{"compound": "hexagonal CdTe", "method": "DFT-LDA", "volume [Å³/atom]": 33.2, "measured": "CdTe (F-43m): volume 34.01 Å³/atom (diffraction)"}
{"compound": "CoNiSi2", "space_group": "Pmn21", "method": "BLYP", "volume [Å³/atom]": 12.7}
{"compound": "WSSe", "space_group": "P-6m2", "system": "+3% biaxial strain in the (0001) plane", "method": "GFN1-xTB (tight binding)", "volume [Å³/atom]": 18.8}
{"compound": "CsAgF3", "space_group": "I4/mcm", "system": "-3.6% biaxial strain in the (100) plane", "method": "DFT (PBE)", "volume [Å³/atom]": 18.3, "measured": "unstrained CsAgF3 (I4/mcm): volume 17.94 Å³/atom (diffraction)"}
{"compound": "B2 AlRu", "space_group": "Pm-3m", "method": "DFT (PBE)", "volume [Å³/atom]": 13.5, "measured": "volume 13.39 Å³/atom (diffraction)"}
{"compound": "Cu2CoSiS4", "space_group": "I-42m", "method": "SevenNet-0 (machine-learned potential)", "volume [Å³/atom]": 17.7, "measured": "volume 17.87 Å³/atom (diffraction)"}
{"compound": "HfSi2O6", "space_group": "C222", "method": "SevenNet-0 (machine-learned potential)", "volume [Å³/atom]": 17.3}
{"compound": "B2 HfCo", "space_group": "Pm-3m", "method": "DFT (PBE)", "remark": "not the ground state", "volume [Å³/atom]": 15.8, "measured": "volume 15.84 Å³/atom (diffraction)"}
{"compound": "Mg6N2PSb", "space_group": "P4/mmm", "method": "r2SCAN+D4", "volume [Å³/atom]": 15.2}
{"compound": "CuAl5", "space_group": "Pmmn", "system": "at 3 GPa", "method": "DFT (PBEsol)", "volume [Å³/atom]": 14.9}
{"compound": "InGa3TeSe3", "space_group": "P3m1", "system": "-1.5% biaxial strain in the (0001) plane", "method": "PBE+D3(BJ)", "volume [Å³/atom]": 26.5}
{"compound": "TaPtAl2", "space_group": "I4/mmm", "method": "PET-OMat-S (machine-learned potential)", "volume [Å³/atom]": 16.0}
{"compound": "CaIrO3", "space_group": "Cmcm", "system": "at 16 GPa", "method": "optB88-vdW", "remark": "doubtful", "volume [Å³/atom]": 10.7, "measured": "CaIrO3 (Cmcm) at ambient pressure: volume 11.34 Å³/atom (diffraction)"}
{"compound": "CdHgS2", "space_group": "P3m1", "method": "DFT (PBEsol)", "volume [Å³/atom]": 25.2}
{"compound": "AgNa7O4", "space_group": "R-3m", "method": "MACE-MPA-0 (machine-learned potential)", "volume [Å³/atom]": 20.9}
{"compound": "MnS", "space_group": "I-4m2", "method": "DFT (PBE)", "volume [Å³/atom]": 20.6, "measured": "MnS (F-43m): volume 21.95 Å³/atom (diffraction)"}
{"compound": "LaRu3Si2", "space_group": "P6/mmm", "system": "-3% uniaxial strain along [0001]", "method": "DFT (PBE)", "volume [Å³/atom]": 16.9, "measured": "unstrained LaRu3Si2 (P63/m): volume 16.55 Å³/atom (diffraction)"}
{"compound": "ScGaO3", "space_group": "R3c", "system": "at 5 GPa", "method": "CHGNet 0.3.0 (machine-learned potential)", "volume [Å³/atom]": 10.6}
{"compound": "Mo5TiN6", "space_group": "P-3m1", "method": "SevenNet-l3i5 (machine-learned potential)", "volume [Å³/atom]": 10.2}
{"compound": "HT-clinoenstatite MgSiO3", "system": "-2% uniaxial strain along [001]", "method": "PET-MAD-S 1.6 (machine-learned potential)", "volume [Å³/atom]": 10.7, "measured": "unstrained MgSiO3 (Pbca): volume 10.40 Å³/atom (diffraction)"}
{"compound": "Pt2GeSi", "space_group": "Pm", "system": "at 6 GPa", "method": "PET-MAD-S 1.6 (machine-learned potential)", "volume [Å³/atom]": 15.2}
{"compound": "TiNbN2", "space_group": "P4/mmm", "system": "+0.5% uniaxial strain along [110]", "method": "rev-vdW-DF2", "volume [Å³/atom]": 10.3}
{"compound": "CaCd2As2", "space_group": "P-3m1", "method": "SevenNet-0 (machine-learned potential)", "volume [Å³/atom]": 25.0, "measured": "volume 23.99 Å³/atom (diffraction)"}
{"compound": "rock-salt PbTe", "space_group": "Fm-3m", "method": "WC", "volume [Å³/atom]": 33.3, "measured": "volume 33.90 Å³/atom (diffraction)"}
{"compound": "BaAu2Se2", "space_group": "I4/mmm", "method": "DFT (PBE)", "volume [Å³/atom]": 25.1}
{"compound": "NbMoS3Se", "space_group": "P3m1", "system": "at 3 GPa", "method": "GFN1-xTB (tight binding)", "volume [Å³/atom]": 16.5}
{"compound": "LaSb2CoO6", "space_group": "R3", "system": "at 7.5 GPa", "method": "CHGNet 0.3.0 (machine-learned potential)", "volume [Å³/atom]": 13.1}
{"compound": "YScV2O6", "space_group": "P-3m1", "system": "no spin", "method": "DFT (PBE)", "volume [Å³/atom]": 11.9}
{"compound": "Ti2Pt2SiGe", "space_group": "P-4m2", "system": "-3.6% uniaxial strain along [100]", "method": "DFT (PBE)", "volume [Å³/atom]": 17.3}
{"compound": "orthorhombic NbPO5", "space_group": "Pnma", "method": "PET-OMat-S+D3(BJ) (machine-learned potential)", "volume [Å³/atom]": 15.0, "measured": "volume 14.25 Å³/atom (diffraction)"}
{"compound": "Ta3NbCN3", "space_group": "Cm", "system": "at 12 GPa", "method": "DFT (PBE)", "volume [Å³/atom]": 12.7}
{"compound": "CoNi3Si8", "space_group": "R-3m", "system": "+1% biaxial strain in the (0001) plane", "method": "GFN1-xTB (tight binding)", "volume [Å³/atom]": 14.7}